Calculated properties

CdAsP (No. 92), temperature: 600, bands: hse06, carriers: electrons, doping: 19
functional: strained cells' levels (r2SCAN, without spin-orbit coupling)
CBM deformation potential E_def: 2.3 eV

Sr3Hg3Sb4 (I-43d), temperature: 300, bands: hse06, carriers: electrons, doping: 19
functional: AMSET without the carriers' screening of phonons (r2SCAN's bands fitted to HSE06's, with spin-orbit coupling)
Seebeck coefficient calculated with AMSET at 300 K and an electron concentration of 10¹⁹ cm⁻³: -215 μV/K
maximum n-type power factor at 300 K (AMSET): 49.9 μW/(cm K²)
AMSET-calculated best-axis power factor (PF) at 300 K, maximized over electron concentration: 49.9 μW/(cm K²)
AMSET n-type PF_best/PF_worst at 300 K and the optimal doping for the best axis: 1.0
peak n-type ZT at 300 K with an assumed lattice thermal conductivity: 0.81

tetragonal YOF
functional: Boltzmann equation in r2SCAN
fraction of the phonon thermal conductivity carried by interband tunneling at 300 K (r2SCAN BTE): 9.00 %
max/min LTC anisotropy at 300 K (DFT-r2SCAN + BTE): 1.77
lattice thermal conductivity along the least conductive direction at 300 K (BTE, r2SCAN): 3.84 W/m·K
mean relative phonon linewidth at 300 K (r2SCAN): 5.0 %
orientationally averaged κ_lat at 300 K from r2SCAN: 5.81 W/m·K

NH₄LiZnBr₄ (No. 33)
functional: r2SCAN, averaged at 300 K, over all directions
mean hole effective mass m_h*: 4.43 m_0

Os₄AlSi₃(110) (No. 123)
functional: r2SCAN
work function Φ: 5.11 eV

Cu₃Be₂B₃S₈ (No. 81)
functional: HSE06
calculated E_gap: 2.89 eV

SrCaB₁₂O₈N₈ (No. 5)
functional: HSE06
calculated smallest direct gap: 6.08 eV
ρ: 2.64 g/cc
decomposition energy ΔE_d (compound minus competing phases): 26 meV atom⁻¹

Ba₆SrCa₂Al₆O₁₈ (No. 166)
functional: r2SCAN
ρ: 4.55 g/cc
decomposition energy ΔE_d (compound minus competing phases): 16 meV atom⁻¹
cohesive energy E_c: 5.95 eV/atom

CoO₂ (No. 62)
functional: r2SCAN, at 300 K with vibrations
vibrationally corrected r²SCAN volume at 300 K: 9.22 Å³/atom
experiment: CoO2 (Cm): volume = 10.12 Å³/atom (diffraction)

1T-ZrTe₂
functional: r2SCAN
magnetization M: 0.00 μ_B/atom

Sc₄In₂O₉ (No. 165)
functional: r2SCAN
magnetization M: 0.00 μ_B/atom

Bi7Te (P-3m1)
functional: r2SCAN+rVV10
calculated E_gap: 0.00 eV

NaGaSb₄ (No. 62)
functional: r2SCAN+rVV10
K_0: 27 GPa

Zn₂GeSiAs₄ (No. 7)
functional: HSE06
formation energy per atom: -0.24 eV/atom

galena (PbS) (Fm-3m), (311) surface
functional: r2SCAN
surface formation energy: 0.32 J/m²

Be2SiTe4 (I-4)
functional: r2SCAN+rVV10
formation energy per atom: -0.26 eV/atom

La₃Au₃Bi₂Sb₂ (No. 199), temperature: 900, bands: hse06, doping: 20
functional: r2SCAN's bands fitted to HSE06's (without spin-orbit coupling)
HSE06 band gap of the band structure used (negative for band overlap): 0.80 eV

Bi₂Se₂S (No. 164)
functional: Meep, on r2SCAN with the gap of HSE06
extinction ratio of the wire grid at 365 nm: 49.1 dB
wire grid polarizer transmission (365 nm): 57 %

Zn4SiO6 (P3)
functional: HSE06
formation energy per atom: -1.91 eV/atom

Zn₄In₅RhV₂O₁₈ (No. 12)
functional: HSE06
formation energy per atom: -1.72 eV/atom

HgSe (No. 63)
functional: r2SCAN+D4
calculated E_gap: 1.57 eV
experiment: HgSe (F-43m): band gap = 0.0 eV (zero-gap material)

MgScAlTiO₆ (No. 146)
functional: r2SCAN
formation energy per atom: -3.38 eV/atom

YCo₃O₆ (No. 15)
functional: r2SCAN
formation energy per atom: -1.96 eV/atom

CoAsTe (No. 31)
functional: r2SCAN+rVV10
ρ: 7.95 g/cc
decomposition energy ΔE_d (compound minus competing phases): 18 meV atom⁻¹
cohesive energy E_c: 3.76 eV/atom
total DOS at the Fermi energy: 0.16 per eV per atom